crystal	space group	case	theory	result	experiment
Fe<sub>3</sub>Sc<sub>2</sub>Ga<sub>3</sub>S<sub>12</sub>	P6<sub>3</sub>	-	r²SCAN	V/N 21.8 Å3/atom	-
Na4SiO4	P-1	-	r²SCAN	density 2.69 g/cm³; E<sub>compound</sub> − E<sub>competing</sub> phases -71 meV atom⁻¹; cohesive energy 4.54 eV/atom	density 2.5 g/cm³
MnRuAs	P-62m	-	r²SCAN	E<sub>form</sub> -0.39 eV/atom	-
copper chromium diselenide	R3m	-	r²SCAN	V/N 19.1 Å3/atom	volume 18.89 Å³/atom (diffraction)
OsBP<sub>5</sub>	Pc	-	r²SCAN	density 5.83 g/cm³; E<sub>compound</sub> − E<sub>competing</sub> phases 83 meV atom⁻¹; cohesive energy 4.85 eV/atom	-
Ni4Be3P	Im-3m	-	r²SCAN	total magnetic moment per atom 0.00 μB/atom	-
Zr2NCl	P-3m1	-	r²SCAN+rVV10	E<sub>form</sub> -1.79 eV/atom	-
Cs<sub>2</sub>In<sub>2</sub>ClF<sub>5</sub>	I4mm	-	r²SCAN+rVV10	density 4.63 g/cm³; E<sub>compound</sub> − E<sub>competing</sub> phases 76 meV atom⁻¹; cohesive energy 3.84 eV/atom	-
K<sub>2</sub>MnAuF<sub>8</sub>	C2/m	-	HSE06+D3	computed minimum direct band gap 4.22 eV; density 4.26 g/cm³	-
Sr<sub>6</sub>NiZnSn	Immm	-	r²SCAN	V/N 36.0 Å3/atom	-
Ca<sub>2</sub>CrOsO<sub>6</sub>	R3	-	r²SCAN	total magnetic moment per atom 0.00 μB/atom	-
nickel(III) fluoride	R-3	transition: Curie	r²SCAN linear response, mean field	linear-response mean-field estimate of the Curie point 125 K	-
HoAu<sub>4</sub>	P2<sub>1</sub>/m	-	GGA-PBE	E<sub>form</sub> -0.60 eV/atom	-
magnesium tetrahydroaluminate	C2	no spin	vdW-DF-cx	computed minimum direct band gap 3.14 eV	-
CoFe<sub>2</sub>GeO<sub>6</sub>	R3	-	r²SCAN+U	total magnetic moment per atom 0.30 μB/atom	-
N<sub>2</sub>S<sub>3</sub>O<sub>2</sub>	P2<sub>1</sub>	-	r²SCAN+D4	E<sub>form</sub> -0.15 eV/atom	-
FeGaSb<sub>2</sub>	I-42d	-	r²SCAN	E<sub>form</sub> 0.15 eV/atom	-
RhTeCl	P6<sub>3</sub>/mmc	-	r²SCAN+rVV10	total (electronic + ionic) dielectric constant 12.4	-
Rb2NaAsF6	Fm-3m	-	r²SCAN	density 3.96 g/cm³; cohesive energy 3.76 eV/atom	-
zinc dicyanide	P4<sub>2</sub>nm	-	HSE	computed minimum direct band gap 7.72 eV; density 1.86 g/cm³; E<sub>compound</sub> − E<sub>competing</sub> phases 267 meV atom⁻¹	Zn(CN)2 (phase not stated): density 1850 kg/m³ (298 K)
Mn5H2F8	Pmn21	-	r²SCAN+U	density 3.78 g/cm³; E<sub>compound</sub> − E<sub>competing</sub> phases 23 meV atom⁻¹	-
PbThO<sub>3</sub>	P4/nmm	-	HSE	total magnetic moment per atom 0.00 μB/atom	-
Ca2TaN3	Cc	-	GGA-PBE	V/N 13.9 Å3/atom	-
disilicon dinitride oxide	Pnma	-	HSE	computed band gap E<sub>g</sub> 6.46 eV	-
Fe<sub>2</sub>O(PO<sub>4</sub>)	C2/c	-	PBE+U	stabilization energy of the best altermagnetic state over the best non-altermagnetic state 77.2 meV per magnetic atom; average altermagnetic spin splitting 0.139 eV; maximum altermagnetic spin splitting 0.46 eV	-
AgCoF<sub>3</sub>	R-3c	start: HSE06	G0W0@HSE06	E<sub>g</sub> (G0W0/HSE06) 4.53 eV; minimum spin-conserving direct band gap (HSE06+G0W0) 4.57 eV; energy separation between spin-up and spin-down conduction band minima from one-shot GW on HSE06 0.00 eV; exchange splitting of the valence band maximum from G0W0 on top of HSE06 0.00 eV	-
InSb	C2/m	-	r²SCAN	V/N 28.0 Å3/atom	InSb (F-43m): volume 33.85 Å³/atom (diffraction)
PuNbC<sub>2</sub>	I4<sub>1</sub>/amd	-	r²SCAN	total magnetic moment per atom 0.00 μB/atom	-
Ti<sub>2</sub>CF<sub>2</sub> MXene	-	-	r²SCAN+rVV10	E<sub>form</sub> -2.44 eV/atom	-
CrVO4	P43	-	r²SCAN+U	density 4.62 g/cm³; E<sub>compound</sub> − E<sub>competing</sub> phases 43 meV atom⁻¹	-
Ba<sub>2</sub>BiH	I4/mmm	-	r²SCAN+rVV10	density 5.98 g/cm³; E<sub>compound</sub> − E<sub>competing</sub> phases 308 meV atom⁻¹; cohesive energy 3.08 eV/atom; N(E<sub>F</sub>) 0.53 per eV per atom	-
ZrPt<sub>4</sub>	P4/m	-	GGA-PBE	total magnetic moment per atom 0.00 μB/atom	-